[DFT (PBEsol)] SnZrS4(110) (space group No. 74), 7.6 Å film: CBM depth below vacuum = 5.1 eV
[vdW-DF2] InSbTe3 (space group No. 160), two-dimensional crystal, 2 layers (remark: doubtful): CBM depth below vacuum = 5.3 eV
[DFT (PBE)] Ti2SiTe6(010) (space group No. 12), 3.6 Å film: CBM depth below vacuum = 4.7 eV
[HSE06+D3(BJ)] 9R-zinc(II) sulfide(11-20), 5.6 Å film: CBM depth below vacuum = 2.9 eV [expt.: ZnS (phase not stated): electron affinity = 3.9 eV (300 K)]
[PBEsol+D3(BJ)] Bi2Te2S (space group No. 166), two-dimensional crystal, 3 layers: CBM depth below vacuum = 4.7 eV
[DFT (PBE)] InSc2N3 (space group P3m1), (11-20) surface, 6.9 Å film: CBM depth below vacuum = 2.3 eV
[HSE06@PBE] ordered In0.25Ga0.75N(010) (space group No. 8), 8.2 Å film: CBM depth below vacuum = 4.1 eV
[HSE06@PBE] TlSe-type thallium indium disulfide(100) (space group No. 140), 3.9 Å film: CBM depth below vacuum = 4.1 eV
[HSE06+D4] Cd2SiO4 (cadmium orthosilicate) (space group No. 55), (010) facet, 9.7 Å film: CBM depth below vacuum = 4.1 eV
[HSE06@PBE] NaBiS2 (sodium bismuth sulfide) (space group No. 43), (010) facet, 8.7 Å film: CBM depth below vacuum = 3.7 eV
[B3LYP] InGaAsSb (space group P3m1), (11-20) surface, 10.7 Å film: CBM depth below vacuum = 3.6 eV
[DFT (PBE)] geversite (platinum diantimonide), (001) facet, 13.1 Å film: CBM depth below vacuum = 4.5 eV
[rev-vdW-DF2] WS2 (tungsten disulphide) (space group No. 194), two-dimensional crystal, 2 layers: CBM depth below vacuum = 4.2 eV [expt.: WS2 (R3m): electron affinity = 3.62 eV (film, 1 layer, inverse photoemission with UPS)]
[HSE06+D3(BJ)-ATM] W3TeSe5, two-dimensional crystal (remark: doubtful): CBM depth below vacuum = 3.2 eV
[HSE06@PBE] ordered In0.5Ga0.5Se (space group No. 8), two-dimensional crystal, 1 layer (remark: doubtful): CBM depth below vacuum = 3.9 eV
[r2SCAN+D3(BJ)-ATM] AlTaO4 (aluminium tantalate) (space group No. 12), (001) facet, 12.3 Å film: CBM depth below vacuum = 2.8 eV
[PBE+D3(BJ)] 3R-molybdenum(IV) sulfide, two-dimensional crystal, 3 layers (remark: doubtful): CBM depth below vacuum = 4.2 eV [expt.: MoS2 (P63/mmc): electron affinity = 4 eV]
[HSE06 hybrid DFT] hexagonal-diamond Ge (space group P63/mmc), (10-10) surface, 13.9 Å film, hydrogen-capped: CBM depth below vacuum = 3.4 eV
[DFT (PBE)] rock-salt lead sulphide(001), 9.0 Å film: CBM depth below vacuum = 3.5 eV [expt.: PbS (Fm-3m): electron affinity = 4.6 eV (300 K)]
[DFT (PBE)] Pb5SeTe4 (space group I4/mmm), (110) surface, 9.6 Å film: CBM depth below vacuum = 3.6 eV
[DFT-LDA] ordered Ga0.5Al0.5P(11-20) (space group No. 156), 9.6 Å film: CBM depth below vacuum = 4.2 eV
[HSE06@PBE] rock-salt strontium sulphide(001), 12.0 Å film: CBM depth below vacuum = 1.7 eV
[DFT (PBE)] AlInSbAs(11-20) (space group No. 156), 10.9 Å film: CBM depth below vacuum = 4.1 eV
[PBEsol+D3(BJ)] InGaP2 (space group Pmn21), (100) surface, 4.0 Å film: CBM depth below vacuum = 3.6 eV
[DFT (PBE)] TlBiS2 (thallium bismuth sulfide) (space group No. 166), (11-20) facet, 8.2 Å film: CBM depth below vacuum = 3.2 eV
[vdW-DF-cx] β-silicon nitride(0001), 5.8 Å film: CBM depth below vacuum = 3.9 eV [expt.: Si3N4 (amorphous): electron affinity = 2 eV]
[HSEsol] Al2S3 (aluminium sulphide) (space group No. 167), (10-11) facet, 5.0 Å film: CBM depth below vacuum = 4.0 eV
[HSE06@PBE] GaAlN2 (space group P4/mmm), (110) surface, 12.4 Å film: CBM depth below vacuum = 3.1 eV
[DFT (PBE)] α-PbO2-type stannic oxide(001) (space group No. 60), 5.3 Å film: CBM depth below vacuum = 6.3 eV [expt.: SnO2 (P42/mnm): electron affinity = 4.8 eV]
[DFT (PBEsol)] HfZrO4, (010) film, about 7 Å thick ({100} on the underlying tetragonal axes): CBM depth below vacuum = 2.4 eV
[DFT (PBE)] AlGaInP3(010) (space group No. 8), 6.0 Å film: CBM depth below vacuum = 4.8 eV
[PBE0@PBE] Al3BP4(010) (space group No. 8), 3.7 Å film: CBM depth below vacuum = 3.4 eV